Simulation summary

ordered Mg0.5Zn0.5O [Pmma], indium substituting for zinc, 1 of 8 replaced by PBE+D3(BJ) -> unit-cell parameter a 4.368 Å, lattice parameter b 3.525 Å, cell length c 6.060 Å, mean distance between the dopant and its 5 nearest neighbours 2.155 Å, atomic volume change ΔΩ/Ω0 3.168 %
wurtzite MgTe, bismuth substituting for magnesium, 1 of 18 replaced by DFT-PBE -> unit-cell parameter a 4.637 Å, cell length c 7.553 Å, mean distance between the dopant and its 4 nearest neighbours 3.162 Å, atomic volume change ΔΩ/Ω0 1.990 %
ZnBi2Te4 [R-3m] by rev-vdW-DF2 -> unit-cell parameter a 4.332 Å, cell length c 40.58 Å, calculated density 7.507 g/cm^3, mean nearest-neighbour distance 3.004 Å, average spacing between adjacent layers 13.53 Å
BiPd [P63/mmc], Sb substituting for Bi, 12.5% Sb by DFT-r2SCAN -> unit-cell parameter a 4.238 Å, cell length c 5.763 Å, mean distance between the dopant and its 6 nearest neighbours 2.740 Å, atomic volume change ΔΩ/Ω0 -1.099 %
ordered PtSSe0.5Te0.5 [P3m1] by PBE+D3(BJ) -> unit-cell parameter a 3.757 Å, cell length c 9.518 Å, calculated density 9.432 g/cm^3, mean nearest-neighbour distance 2.497 Å, average spacing between adjacent layers 9.518 Å
half-Heusler TiPtSn by DFT-r2SCAN -> unit-cell parameter a 6.193 Å [lab value: a = 6.16 Å (diffraction)]
ordered Ge0.25Si0.75O2 [P2/m] by DFT-PBE -> unit-cell parameter a 4.291 Å, lattice parameter b 2.747 Å, cell length c 8.607 Å
C4 Hf6 N3 Zr1 [R3m], boron substituting for carbon (site 1 of 4), x_B = 25% by DFT-PBEsol -> unit-cell parameter a 3.241 Å, cell length c 56.00 Å, mean distance between the dopant and its 6 nearest neighbours 2.361 Å, atomic volume change ΔΩ/Ω0 1.459 %
Al2 Ga1 Li3 O6 [C2/m] by DFT-PBEsol -> unit-cell parameter a 4.924 Å, lattice parameter b 8.528 Å, cell length c 5.034 Å, calculated density 3.998 g/cm^3, mean nearest-neighbour distance 1.967 Å, conventional unit cell angle β 109.0 deg
ZrTi5N6 [C2/m] by DFT-PBEsol -> unit-cell parameter a 13.18 Å, lattice parameter b 3.019 Å, cell length c 6.042 Å, calculated density 5.883 g/cm^3, mean nearest-neighbour distance 2.084 Å, conventional unit cell angle β 103.3 deg
NbMoS4 [P-6m2] by PBE+D3(BJ) -> unit-cell parameter a 3.223 Å, cell length c 11.94 Å
Cs2 I6 Sn1 [Fm-3m] by DFT-PBEsol -> unit-cell parameter a 11.56 Å, calculated density 4.932 g/cm^3, mean nearest-neighbour distance 3.142 Å, minimum distance between any two atoms 2.873 Å [lab value: a = 11.628 Å (cubic, powder, 298 K, XRD Rietveld refinement)]
N3 Sc2 Y1 [P4/mmm], selenium substituting for nitrogen (next to 6 Sc), x_Se = 8.33% by DFT-r2SCAN -> unit-cell parameter a 3.371 Å, cell length c 14.08 Å, mean distance between the dopant and its 6 nearest neighbours 2.434 Å, atomic volume change ΔΩ/Ω0 5.523 %
ordered W0.5Mo0.5SeTe [P-6m2], vanadium substituting for tungsten, 1 of 4 replaced by rev-vdW-DF2 -> unit-cell parameter a 3.411 Å, cell length c 13.49 Å, mean distance between the dopant and its 6 nearest neighbours 2.524 Å, atomic volume change ΔΩ/Ω0 -0.990 %
FeB-type ZrSi, ε_biaxial = -0.75%, strain plane (010) by DFT-PBE -> unit-cell parameter a 6.965 Å, lattice parameter b 3.822 Å, cell length c 5.282 Å [lab value: ZrSi (Pnma): a = 6.968, b = 3.778, c = 5.291 Å (diffraction, on the paper's own axes)]
chalcopyrite AgInS2 [I-42d], Pb substituting for Ag, 1 in 8 by DFT-r2SCAN -> unit-cell parameter a 5.972 Å, cell length c 11.42 Å, mean distance between the dopant and its 4 nearest neighbours 2.833 Å, atomic volume change ΔΩ/Ω0 3.502 %
Ni2 Ru1 Si3 [P-4m2] by DFT (LDA) -> unit-cell parameter a 3.683 Å, calculated density 6.457 g/cm^3, mean nearest-neighbour distance 2.308 Å, average bond length from Ru to its 10 closest atoms 2.586 Å
InGaAl2N4 [Cm], Mg substituting for Al (site 2 of 4), 1 in 8 by DFT-r2SCAN -> unit-cell parameter a 11.95 Å, lattice parameter b 3.224 Å, cell length c 11.33 Å, mean distance between the dopant and its 4 nearest neighbours 2.060 Å, atomic volume change ΔΩ/Ω0 1.313 %
Bi1 Ge1 Sc1 Te4, 2D sheet by DFT-r2SCAN -> unit-cell parameter a 4.268 Å, thickness d from the bottommost to the topmost atom 10.66 Å
Sn4As3P [Pm-3m], Al substituting for Sn (next to 6 As), 1 in 16 by DFT-PBE -> unit-cell parameter a 5.727 Å, mean distance between the dopant and its 6 nearest neighbours 2.724 Å, atomic volume change ΔΩ/Ω0 -1.552 %
NbN [I41md] by DFT-r2SCAN -> unit-cell parameter a 2.904 Å, cell length c 10.31 Å, calculated density 8.168 g/cm^3, mean nearest-neighbour distance 2.219 Å, average bond length from Nb to its 6 closest atoms 2.234 Å [lab value: NbN (fcc, Fm-3m): density = 8.47 g/cm³]
ordered Mg0.5Zn0.5Te [R3m], aluminum substituting for zinc (site 1 of 2), 1 of 8 replaced by DFT-r2SCAN -> unit-cell parameter a 4.476 Å, cell length c 43.58 Å, mean distance between the dopant and its 4 nearest neighbours 2.718 Å, atomic volume change ΔΩ/Ω0 1.281 %
ordered Mg0.5Cd0.5S0.5Se0.5 [P3m1] by DFT-PBEsol -> unit-cell parameter a 4.170 Å, cell length c 6.734 Å
Co3 Ni3 S4 Sn4 [Cm] by DFT-PBEsol -> unit-cell parameter a 9.216 Å, lattice parameter b 5.323 Å, cell length c 9.279 Å, calculated density 7.406 g/cm^3, mean nearest-neighbour distance 2.289 Å, conventional unit cell angle β 109.7 deg
Co3 Ni1 Si8 [Pmmm], platinum substituting for cobalt (site 2 of 2), 1 of 6 replaced by DFT (LDA) -> unit-cell parameter a 3.782 Å, lattice parameter b 5.349 Å, cell length c 7.571 Å, mean distance between the dopant and its 8 nearest neighbours 2.443 Å, atomic volume change ΔΩ/Ω0 3.140 %
ordered Mg0.4Zn0.6O [R3m], gallium substituting for zinc (site 3 of 3), x_Ga = 11.1% by DFT-PBEsol -> unit-cell parameter a 3.239 Å, cell length c 39.53 Å, mean distance between the dopant and its 4 nearest neighbours 1.893 Å, atomic volume change ΔΩ/Ω0 0.823 %
ordered Pd3Zn0.5Hg0.5 [P-6m2] by DFT (LDA) -> unit-cell parameter a 5.470 Å, cell length c 4.505 Å
In2GaPAs2 [P3m1], Mg substituting for In (next to 4 As), 1 in 8 by DFT-PBEsol -> unit-cell parameter a 4.114 Å, cell length c 10.31 Å, mean distance between the dopant and its 4 nearest neighbours 2.544 Å, atomic volume change ΔΩ/Ω0 -1.159 %
ordered MoS0.5Se1.5 [P3m1], bismuth substituting for molybdenum (next to 6 Se), 1 of 8 replaced by PBE+D3(BJ) -> unit-cell parameter a 3.302 Å, cell length c 12.67 Å, mean distance between the dopant and its 6 nearest neighbours 2.800 Å, atomic volume change ΔΩ/Ω0 4.488 %
Al2 Ga1 N3 [P3m1], mercury substituting for gallium, 1 of 4 replaced by DFT-PBEsol -> unit-cell parameter a 3.146 Å, cell length c 7.799 Å, mean distance between the dopant and its 4 nearest neighbours 2.189 Å, atomic volume change ΔΩ/Ω0 3.358 %
In2 Pt1 Sr1 [Cmcm] by DFT-PBEsol -> unit-cell parameter a 4.476 Å, lattice parameter b 10.86 Å, cell length c 7.852 Å, calculated density 8.914 g/cm^3, mean nearest-neighbour distance 2.847 Å, minimum distance between any two atoms 2.774 Å [lab value: a = 4.475, b = 10.91, c = 7.876 Å (powder, X-ray diffraction, on the paper's own axes)]
ordered ZnS0.6Se0.4 [R3m] by DFT-r2SCAN -> unit-cell parameter a 3.886 Å, cell length c 47.71 Å